Ta2RuNi (space group P4/mmm) by DFT-PBEsol -> density of states within about 0.2 eV of the Fermi energy 0.833 states/eV per atom, Fermi velocity averaged over the Fermi surface 4.946 10⁵ m/s, G_Hill 69.06 GPa, E_VRH 189.6 GPa, stiffness matrix element C11 288.0 GPa, stiffness matrix element C12 227.5 GPa
Pt4AgTi3Cu2 (space group Pmmm) by revTPSS (remark: doubtful: it includes the strain energy of another functional's geometry) -> formation energy from the elements -0.54 eV per atom
Lu3Pd6AgAu2 (space group C2/m) by PET-OMat-S (machine-learned potential) -> G_Hill 52.04 GPa, E_VRH 137.6 GPa, Γ-point frequency of the computational cell's topmost phonon branch 165.6 cm⁻¹, mixing energy relative to LuPd2Ag and LuPd2Au in the P4/mmm structure 0.118 meV per atom, Poisson's ratio (Hill) 0.322, polycrystalline longitudinal sound velocity 3.877 km s⁻¹
ordered AgTe0.5S0.5 (space group Cmc21) by PET-OMAD-S (machine-learned potential) -> formation energy from the elements 0.01 eV per atom
Pb3SnO6 (space group R-3), at 6 GPa by DFT-r2SCAN -> lowest optical-branch frequency at the BZ center (negative for an imaginary mode) 44.59 cm⁻¹
MgZrPtAg (space group F-43m) by DFT-PBEsol -> formation energy from the elements -0.58 eV per atom
ordered SrSe0.8Te0.2 (space group Immm), +2.4% uniaxial strain along [001] by DFT-r2SCAN -> static dielectric constant ε0 11.2
SrHfAs2O8 (space group P-3m1) by r2SCAN+D3(BJ) -> electron band mass 0.51 m₀
ordered Mg0.2Cd0.8Se (space group I-4) by DFT-PBEsol -> lowest optical-branch frequency at the BZ center (negative for an imaginary mode) 46.75 cm⁻¹
CdAlInS4 (space group I-4) by mBEEF -> formation energy from the elements -0.84 eV per atom
RhPt2Mg3 (space group P4/mmm) by MACE-MPA-0 (machine-learned potential) -> G_Hill 33.88 GPa, E_VRH 92.58 GPa, stiffness matrix element C11 121.8 GPa, stiffness matrix element C12 114.1 GPa, stiffness matrix element C13 102.8 GPa, stiffness matrix element C33 161.3 GPa
Ti2Rh (space group I4/mmm), -1% uniaxial strain along [001] by DFT-HSE06 -> density of states within about 0.2 eV of the Fermi energy 0.318 states/eV per atom, Fermi velocity averaged over the Fermi surface 5.467 10⁵ m/s, total energy per atom referenced to zero strain 0.900 meV per atom, stress along the uniaxial loading direction (positive for tension) -1.963 GPa
Sb4GaP4As (space group Imm2) by PET-OMat-S (machine-learned potential) -> formation energy from the elements 0.25 eV per atom
ε-NiIn by DFT-r2SCAN -> volume 17.0 A^3/atom
Cd5Hg2S6Se (space group Imm2), -2% uniaxial strain along [100] by DFT-PBEsol -> total energy per atom referenced to zero strain 1.545 meV per atom, stress along the uniaxial loading direction (positive for tension) -0.970 GPa
ZrTiSi (space group Fmmm) by DFT-r2SCAN -> theoretical density 5.329 g/cc, average nearest-neighbor distance 2.666 Å, lattice constant a 5.131 Å, lattice constant b 8.811 Å, c-axis length 9.219 Å, mean distance d_avg of the 15 nearest atoms from the Zr site 3.102 Å
LiKMoO4 (space group I-4) by DFT (LDA) -> formation energy from the elements -2.36 eV per atom
CoPtSi4 (space group P4/mmm), at 6 GPa by SevenNet-0 (machine-learned potential) (remark: doubtful: it relaxed to a cell whose proportions differ from the given one's by over 8%) -> volume 13.9 A^3/atom
Cs4ZnSb2 (space group R-3m) by DFT-r2SCAN -> reciprocal of the direction-averaged inverse hole effective mass 1.349 m₀
A15 V3Al, -0.75% uniaxial strain along [110] by DFT-PBEsol -> density of states within about 0.2 eV of the Fermi energy 1.565 states/eV per atom, maximum local spin moment 0.000 Bohr magnetons, total energy per atom referenced to zero strain -4.958 meV per atom, stress along the uniaxial loading direction (positive for tension) 0.295 GPa
GaSbSSe3 (space group P1) by PET-OMAD-S (machine-learned potential) -> bulk modulus B 14 GPa
ZrTi2B2 (space group I4/mmm) by SevenNet-0 (machine-learned potential) -> stiffness matrix element C44 75.63 GPa, Poisson's ratio (Hill) 0.281, polycrystalline longitudinal sound velocity 6.496 km s⁻¹, speed of sound (shear waves, polycrystal) 3.583 km s⁻¹, Debye temperature (elastic) 505.3 K
Y2Fe2CSi2 (space group C2/m), at 1.5 GPa by DFT-r2SCAN -> volume 15.1 A^3/atom
MgHfAs2 (space group R-3m) by SevenNet-l3i5 (machine-learned potential) -> stiffness matrix element C44 28.58 GPa, Poisson's ratio (Hill) 0.312, polycrystalline longitudinal sound velocity 4.141 km s⁻¹, speed of sound (shear waves, polycrystal) 2.165 km s⁻¹, Debye temperature (elastic) 263.1 K
MgScTa (space group P3m1) by HSE12 -> stiffness matrix element C13 20.84 GPa, stiffness matrix element C33 198.2 GPa, stiffness matrix element C44 38.23 GPa, Poisson's ratio (Hill) 0.289, polycrystalline longitudinal sound velocity 4.694 km s⁻¹, speed of sound (shear waves, polycrystal) 2.556 km s⁻¹
LaCo3Pd2 (space group Cmmm) by DFT-HSE06 (remark: doubtful: the cells may be in different spin or electronic states, so their differences needn't come from the stated change) -> lowest optical-branch frequency at the BZ center (negative for an imaginary mode) -146.3 cm⁻¹
ordered Mg0.4Zn0.6S (space group I-4m2) by DFT-r2SCAN -> static dielectric constant ε0 7.6
rock salt TaC, +1.5% uniaxial strain along [110] by DFT-PBEsol -> computed bandgap energy 0.00 eV
fluorite-type SnO2 by DFT-HSE06 -> formation energy from the elements -1.38 eV per atom [expt.: SnO2 (P42/mnm): formation enthalpy -138.1 kcal/mol (291 K)]
Ag3AsSe4 (space group P-43m), -0.8% biaxial strain in the (111) plane by MGGAC (remark: doubtful) -> density of states within about 0.2 eV of the Fermi energy 0.294 states/eV per atom
ordered Cd0.75Hg0.25Te (space group R3m) by DFT (LDA) -> volume 33.3 A^3/atom
Pb2CdO2Cl2 (space group C2/m) by r2SCAN+rVV10 -> lattice constant a 12.29 Å, lattice constant b 3.808 Å, c-axis length 7.676 Å, theoretical density 6.985 g/cc, average nearest-neighbor distance 2.359 Å, conventional-cell β 123.5 ° [expt.: a = 12.392, b = 3.804, c = 7.658 Å (on the paper's own axes)]